Q: What does r2SCAN meta-GGA give for Ho2O2S in P-3m1?
A: The formation energy is -3.58 eV per atom.

Q: What does r2SCAN meta-GGA give for the copper aluminum tin sulfide CuAlSnS₄ in Imma?
A: The formation energy is -0.77 eV per atom.

Task: estimate the r2SCAN meta-GGA result for the niobium silicide Nb₃Si in I-4.
Answer: formation energy -0.45 eV per atom

Q: What does r2SCAN+U give for Ti₂Si₂O₇ in C2/m?
A: The formation energy is -3.15 eV per atom.

Q: What does r2SCAN meta-GGA give for the niobium selenide Nb₂Se₃ in P2₁/m?
A: The formation energy is -1.00 eV per atom.

Q: What does r2SCAN meta-GGA give for KCuO2 in Cmcm?
A: The formation energy is -1.16 eV per atom.

Task: estimate the r2SCAN meta-GGA result for cobalt antimony sulfide in P2₁3.
Answer: formation energy -0.35 eV per atom

Q: What does r2SCAN meta-GGA give for fluorite CdF2 in Fm-3m?
A: The formation energy is -2.50 eV per atom.
Measurements on it find a formation enthalpy of -700.4 kJ/mol (298 K, fluorine bomb calorimetry).

Task: estimate the r2SCAN+rVV10 result for Sb₂O₂(SO₄) in P2₁2₁2.
Answer: formation energy -1.48 eV per atom

Q: What does r2SCAN+U give for the nickel gallium oxide NiGaO₃ in P-1?
A: The formation energy is -1.50 eV per atom.

Task: estimate the r2SCAN meta-GGA result for the lanthanum rhenium oxide La₃Re₂O₉ in P-1.
Answer: formation energy -2.90 eV per atom

Q: What does r2SCAN+rVV10 give for Cd₄TeS₃ in R3m?
A: The formation energy is -0.68 eV per atom.

Q: What does r2SCAN+rVV10 give for titanium monofluoride in R-3m?
A: The formation energy is -2.52 eV per atom.

Task: estimate the r2SCAN meta-GGA result for H-neodymium orthoborate.
Answer: formation energy -3.29 eV per atom

Task: estimate the r2SCAN+U result for Sr3Ni2O6 in R-3c.
Answer: formation energy -2.21 eV per atom

Q: What does r2SCAN+U give for the cobalt vanadium oxide CoVO₃ in P-1?
A: The formation energy is -2.00 eV per atom.

Q: What does r2SCAN+rVV10 give for the platinum selenide Pt₂Se₃ in R-3m?
A: The formation energy is -0.40 eV per atom.

Task: estimate the r2SCAN+U result for spinel cadmium chromite in Fd-3m.
Answer: formation energy -2.12 eV per atom

Q: What does r2SCAN+rVV10 give for the zinc beryllium telluride ZnBeTe₂ in Pmn2₁?
A: The formation energy is -0.47 eV per atom.

Q: What does r2SCAN meta-GGA give for kaliochalcite (KCu₂H₃S₂O₁₀)?
A: The formation energy is -1.35 eV per atom.

Q: What does r2SCAN+rVV10 give for the lithium barium aluminum sulfide LiBa₂AlS₄ in P2₁/m?
A: The formation energy is -2.01 eV per atom.

Q: What does r2SCAN meta-GGA give for Ag₂CuPO₄ in P1?
A: The formation energy is -1.25 eV per atom.

Q: What does r2SCAN meta-GGA give for skutterudite nickel triphosphide?
A: The formation energy is -0.33 eV per atom.
Experimentally, it has a formation enthalpy of -48 kcal/mol (298 K).

Q: What does r2SCAN+rVV10 give for Zn(O₂)F₂ in P2/c?
A: The formation energy is -1.54 eV per atom.

Q: What does r2SCAN+rVV10 give for AgAuCl4 in C2/c?
A: The formation energy is -0.57 eV per atom.

Q: What does r2SCAN+U give for NaCrGe2O6 in C2/c?
A: The formation energy is -2.09 eV per atom.

Q: What does r2SCAN meta-GGA give for β-silver(I) telluride?
A: The formation energy is -0.09 eV per atom.
Measurements on Ag2Te (P21/c) find a formation enthalpy of -37.2 kJ/mol (298 K).

Q: What does r2SCAN meta-GGA give for In₃AsO₇ in C222₁?
A: The formation energy is -1.69 eV per atom.

Q: What does r2SCAN meta-GGA give for hexagonal GOS?
A: The formation energy is -3.42 eV per atom.
In experiments on it, the formation enthalpy is -1744 kJ/mol (powder, average of compiled experimental values).

Task: estimate the r2SCAN meta-GGA result for Sn(PO₄)F in Pnma.
Answer: formation energy -2.29 eV per atom

Task: estimate the r2SCAN+rVV10 result for the mercury indium telluride HgIn₄Te₃ in P2/c.
Answer: formation energy -0.29 eV per atom

Task: estimate the r2SCAN+U result for the gallium vanadium oxide GaVO₂ in C2/m.
Answer: formation energy -1.89 eV per atom